{"formula": "FeAl8Mo7O24", "sg": "Pm, monoclinic", "xc": "r2SCAN+U", "bulk modulus [GPa]": 138}
{"formula": "MoCoGeAs", "sg": "P21/m, monoclinic", "xc": "r²SCAN", "bulk modulus [GPa]": 178}
{"formula": "Bi2O2(C4O4)", "sg": "C2/m, monoclinic", "xc": "r2SCAN+rVV10", "bulk modulus [GPa]": 48}
{"formula": "LaY7O12", "sg": "C2/c, monoclinic", "xc": "r²SCAN", "bulk modulus [GPa]": 145}
{"formula": "In3Se2", "sg": "R-3m, rhombohedral", "xc": "r2SCAN+rVV10", "bulk modulus [GPa]": 41}
{"formula": "Ca3Bi2Fe2O9", "sg": "Cmc21", "xc": "r²SCAN", "bulk modulus [GPa]": 38}
{"formula": "SnSbSe2S2", "sg": "P-3m1, trigonal", "xc": "r2SCAN+rVV10", "bulk modulus [GPa]": 33}
{"formula": "KSc4As3Te2", "sg": "R-3m, rhombohedral", "xc": "r²SCAN", "bulk modulus [GPa]": 60}
{"formula": "CoSi", "sg": "Pnma, orthorhombic", "xc": "r²SCAN", "bulk modulus [GPa]": 194, "experimental value": "CoSi (P213): bulk modulus = 207 GPa"}
{"formula": "Cu3Si4O10(OH)2", "sg": "P-1, triclinic", "xc": "r2SCAN+U+rVV10", "bulk modulus [GPa]": 54}
{"formula": "GaZr2SbTe2", "sg": "P-4m2, tetragonal", "xc": "r²SCAN", "bulk modulus [GPa]": 90}
{"formula": "CaAl2SiN4", "sg": "P21, monoclinic", "xc": "r²SCAN", "bulk modulus [GPa]": 176}
{"formula": "YTi30C31", "sg": "R-3, rhombohedral", "xc": "r²SCAN", "bulk modulus [GPa]": 256}
{"formula": "BeZrTe", "sg": "P-3m1, trigonal", "xc": "r2SCAN+rVV10", "bulk modulus [GPa]": 52}
{"formula": "NiHfTiO5", "sg": "Pnma, orthorhombic", "xc": "r2SCAN+U", "bulk modulus [GPa]": 174}
{"formula": "V2OF8", "sg": "Cc, monoclinic", "xc": "r2SCAN+U+rVV10", "bulk modulus [GPa]": 23}
{"formula": "FeZr3Ru2Te3", "sg": "Imm2, orthorhombic", "xc": "r2SCAN+rVV10", "bulk modulus [GPa]": 153}
{"formula": "Zn2Fe3RhO8", "sg": "Cm", "xc": "r2SCAN+U", "bulk modulus [GPa]": 192}
{"formula": "KLiBa2B12Se2", "sg": "Imm2", "xc": "r²SCAN", "bulk modulus [GPa]": 70}
{"formula": "Ru7IrB16", "sg": "Pmm2", "xc": "r²SCAN", "bulk modulus [GPa]": 296}
{"formula": "NiV2O6", "sg": "Pmc21", "xc": "r2SCAN+U", "bulk modulus [GPa]": 72}
{"formula": "CeTh7O16", "sg": "Fmmm", "xc": "r²SCAN", "bulk modulus [GPa]": 198}
{"formula": "Sr4ZrTiGe2O12", "sg": "P3221, trigonal", "xc": "r²SCAN", "bulk modulus [GPa]": 185}
{"formula": "Y10Pt5Bi", "sg": "P4/nbm, tetragonal", "xc": "r²SCAN", "bulk modulus [GPa]": 71}
{"formula": "CsLaO2", "sg": "R-3m", "xc": "r²SCAN", "bulk modulus [GPa]": 71}
{"formula": "CsPt3Ga4", "sg": "R-3m", "xc": "r2SCAN+rVV10", "bulk modulus [GPa]": 62}
{"formula": "pyrochlore Sm2Sn2O7", "xc": "r²SCAN", "bulk modulus [GPa]": 185, "experimental value": "bulk modulus = 194 GPa (polycrystal, ultrasonic resonance)"}
{"formula": "SeO3", "sg": "R-3c", "xc": "r2SCAN+rVV10", "bulk modulus [GPa]": 150}
{"formula": "antiperovskite Ca3SbN", "xc": "r²SCAN", "bulk modulus [GPa]": 63}
{"formula": "PmAlO3", "sg": "R-3c, rhombohedral", "xc": "r²SCAN", "bulk modulus [GPa]": 209}
{"formula": "ScCoSi", "sg": "P-62m, hexagonal", "xc": "r²SCAN", "bulk modulus [GPa]": 123}
{"formula": "WCoB", "sg": "Pnma, orthorhombic", "xc": "r2SCAN+rVV10", "bulk modulus [GPa]": 363}